First-principles data

According to GGA-PBEsol, Ba1 Fe1 O6 Se1 (space group P312) has a net magnetization of 0.2 Bohr magnetons per atom.
At the HISS level, LiLa2RuO6 (space group P21/c) (remark: not the ground state) shows a net magnetization of 0.3 Bohr magnetons per atom.
According to r²SCAN, Pt3Ni2Au (space group P4/mmm) (at 7.5 GPa) has a net magnetization of 0.5 Bohr magnetons per atom.
According to r²SCAN, L12 Ni3Fe (space group Pm-3m) has a net magnetization of 1.3 Bohr magnetons per atom. When Ni3Fe (Pm-3m) is measured, the saturation moment per atom is 1.2 μB (Cu3Au type, 0 K, ordered state).
According to HSE, Mn1 Ni1 O2 (space group Cmmm) (at 4 GPa) has a net magnetization of 1.2 Bohr magnetons per atom.
At the PBEsol+U level, Cl5 Co1 F1 Sn1 (space group P1) shows a net magnetization of 0.4 Bohr magnetons per atom.
At the GGA-PBEsol level, Cu1 I1 O6 Sr1 (space group P312) (+1.5% uniaxial strain along [1-100]) (remark: doubtful: two programs disagree under PBEsol) shows a net magnetization of 0.2 Bohr magnetons per atom.
According to BEEF-vdW, ordered VI0.75Br1.25 (space group Cm) (remark: not the ground state) has a net magnetization of 1.0 Bohr magnetons per atom.
According to rVV10+SOC, Mn3 Nb2 Ti1 (space group P4/mmm) has a net magnetization of 0.0 Bohr magnetons per atom.
According to LDA, Co1 Ni1 Rh1 Ti1 (space group Pmmm) has a net magnetization of 0.3 Bohr magnetons per atom.
According to HSE12s, AuNiO2 (space group P63/mmc) has a net magnetization of 0.4 Bohr magnetons per atom.
According to GGA-PBEsol, Co2 Pd1 Pt1 (space group P4mm) (on the lattice of FeCo2Pd) has a net magnetization of 1.0 Bohr magnetons per atom.
According to HSE12s, EuMn2P2 (space group P-3m1) has a net magnetization of 3.4 Bohr magnetons per atom.
According to LDA, Fe6Co3SiGe2 (space group C2/m) has a net magnetization of 1.3 Bohr magnetons per atom.
According to r2SCAN+rVV10, Fe2 Ga2 La1 (space group I4/mmm) has a net magnetization of 1.0 Bohr magnetons per atom.
At the r2SCAN+rVV10 level, Ga1 Mn2 Ti1 (space group Fm-3m) (remark: doubtful) shows a net magnetization of 1.2 Bohr magnetons per atom.
According to LDA, Co4 Fe1 Mn1 (space group P6/mmm) (+2.4% uniaxial strain along [0001]) (remark: doubtful) has a net magnetization of 0.6 Bohr magnetons per atom.
According to ωB97X, Co2 Ga1 Li1 Se4 (space group I-42m) has a net magnetization of 0.0 Bohr magnetons per atom.
According to MVS, Ca5 O6 V1 (space group C2/m) (remark: not the ground state) has a net magnetization of 0.3 Bohr magnetons per atom.
According to HSE, Ir2Ni (space group P-3m1) has a net magnetization of 0.3 Bohr magnetons per atom.
At the r²SCAN level, Cd1 Mn1 O3 Zn1 (space group P-3m1) (on the lattice of MgCdZnO3) shows a net magnetization of 0.8 Bohr magnetons per atom.
At the PBEsol+SOC level, Ni2 O4 Pb1 (space group Fd-3m) shows a net magnetization of 0.4 Bohr magnetons per atom.
According to LDA, Fe1 V2 (space group Cmcm) (on the lattice of Ti2Fe) has a net magnetization of 0.1 Bohr magnetons per atom.
At the r2SCAN+rVV10 level, full-Heusler Co2FeAl (-3% biaxial strain in the (001) plane) shows a net magnetization of 1.3 Bohr magnetons per atom. When unstrained Co2FeAl (Fm-3m) is measured, the saturation moment per atom is 1.38 μB.
At the GGA-PBEsol level, Co2 Nb1 Ru1 (space group P4/mmm) (on the lattice of VRuCo2) shows a net magnetization of 0.0 Bohr magnetons per atom.
At the HLE17 level, F6 Fe1 Nb1 (space group Fm-3m) shows a net magnetization of 0.4 Bohr magnetons per atom.
At the HSE level, Al2 Rh1 Ti1 (space group I4/mmm) (at 4.5 GPa) shows a net magnetization of 0.3 Bohr magnetons per atom.
According to GGA-PBEsol, Cl2 Mn1 O2 Sr2 (space group I4/mmm) has a net magnetization of 0.6 Bohr magnetons per atom.
At the GGA-PBEsol level, Mn1 Ni5 (space group Cmmm) (+3.38% shear strain between [100] and [010]) shows a net magnetization of 1.0 Bohr magnetons per atom.
At the HISS level, FeNi4 (space group I4/m) (remark: doubtful: it relaxed to a cell whose proportions differ from the given one's by over 8%) shows a net magnetization of 1.3 Bohr magnetons per atom. As measured, Fe0.2Ni0.8 (alloy, Fm-3m) has a saturation moment per atom of 1.06 μB (magnetization below 5 K).
At the HSE level, YMoO3 (space group Pnma) (+2.4% uniaxial strain along [001]) (remark: not the ground state) shows a net magnetization of 0.6 Bohr magnetons per atom.
At the r²SCAN level, Fe2 S4 Sr1 (space group I4/m) shows a net magnetization of 0.0 Bohr magnetons per atom.